First-principles data

compound & space group & system & observed & theory & remark & result \\
\hline
CaNbO$_2$S & No. 123 & in the unit cell of SrNbO$_2$S & - & DFT (LDA) & - & density of states within about 0.2 eV of the Fermi energy 0.267 states/eV per atom; isotropic shear modulus μ (Hill approximation) 54.21 GPa; E$_{VRH}$ 143.2 GPa; elastic modulus C$_{11}$ 318.3 GPa; elastic modulus C$_{12}$ 92.43 GPa; elastic modulus C$_{13}$ 40.74 GPa \\
NiAg & No. 123 & - & - & DFT (LDA) & - & magnetization M 0.1 Bohr magnetons per atom \\
Pd$_2$PSb$_2$I & No. 4 & - & - & PET-OMat-S (machine-learned potential) & - & lowest optical-branch frequency at the BZ center (negative for an imaginary mode) 44.27 cm-1 \\
TiMoCo2 & Fm-3m & - & - & revPBE & - & formation energy per atom -0.1 eV/atom \\
InGaS$_2$ & No. 160 & - & - & PBE+D3 & - & formation energy per atom -0.7 eV/atom \\
CuAsSe2 & I-42d & - & - & PET-OMAD-S (machine-learned potential) & - & cell volume per atom 24 A^3/atom \\
MnFeOS & R3m & - & - & DFT-PBEsol & doubtful & formation energy per atom -0.6 eV/atom \\
InGa$_3$Se$_4$ & No. 156 & (0001) biaxial strain, ε = -1% & - & HSE06@PBE & - & calculated E$_g$^dir 1.472 eV \\
aluminum antimonide & - & - & bulk modulus 58.2 GPa & PW91 & - & bulk modulus B$_0$ 50 GPa \\
Cs$_3$Rb$_2$Cl$_5$ & No. 123 & - & - & DFT-PBEsol & doubtful & directional harmonic mean hole mass ⟨1/m$_h$*⟩⁻¹ 1.736 m₀ \\
ZrHfN$_2$ & No. 123 & - & - & MACE-MPA-0 (machine-learned potential) & without LO-TO splitting & highest Γ-point phonon frequency 455 cm-1 \\
Cs$_5$RbCl$_6$ & No. 10 & - & - & DFT-PBEsol & - & calculated E$_g$^dir 4.791 eV \\
HfZrTi4N6 & P3m1 & - & - & DFT-PBE & - & cell volume per atom 10 A^3/atom \\
GaAl2N3 & Immm & -0.8% uniaxial strain along [100] & GaAl2N3 (alloy, P63mc): band gap 4.87 eV (film, optical transmittance and reflectance) & HSE06@PBE & - & calculated E$_g$^dir 4.214 eV \\
w-BN & P63mc & +2% uniaxial strain along [0001], other dimensions held & unstrained BN (hexagonal layered (h-BN), P63/mmc): highest zone-centre phonon 1365 cm⁻¹ (powder, Raman spectroscopy) & DFT-PBEsol & without LO-TO splitting & highest Γ-point phonon frequency 1101 cm-1 \\
AlBNSb & P3m1 & at 5 GPa & - & r2SCAN+D3(BJ) & - & density of states within about 0.2 eV of the Fermi energy 0.073 states/eV per atom \\
Ti2WN3 & I4/mmm & - & - & DFT-PBE & - & density of states within about 0.2 eV of the Fermi energy 0.524 states/eV per atom \\
RuIrO$_4$ & No. 65 & (010) biaxial strain, ε = -1.6% & - & MACE-MPA-0 (machine-learned potential) & - & cell volume per atom 11 A^3/atom \\
In$_4$C$_2$Ge & No. 160 & external pressure of 2 GPa & - & rev-vdW-DF2 & - & density of states within about 0.2 eV of the Fermi energy 0.336 states/eV per atom \\
CdGeTi$_2$O$_6$ & No. 146 & - & - & DFT-r2SCAN & - & calculated electronic band gap 1.5 eV \\
ordered BeZnSe$_{0.5}$S$_{0.5}$Te & P3m1, No. 156 & - & - & DFT-PBEsol & - & formation energy per atom -0.5 eV/atom \\
AlBN2 & P-4m2 & -2% biaxial strain in the (100) plane & - & DFT-PBE & doubtful & directional harmonic mean hole mass ⟨1/m$_h$*⟩⁻¹ 0.751 m₀ \\
V$_4$Zn$_5$ & No. 139 & (001) biaxial strain, ε = -1.6% & - & WC & - & density of states within about 0.2 eV of the Fermi energy 0.715 states/eV per atom \\
TaSiC$_2$ & No. 186 & +3% uniaxial strain parallel to [1$\bar{1}$00] & - & DFT-PBE & - & lattice parameter a 3.280 Å; lattice parameter c 11.06 Å; density 7.651 g/cc; mean nearest-neighbour (NN) spacing 1.973 Å; shortest center-to-vertex distance in the Si coordination polyhedron 1.944 Å; longest center-to-vertex distance in the Si coordination polyhedron 1.983 Å \\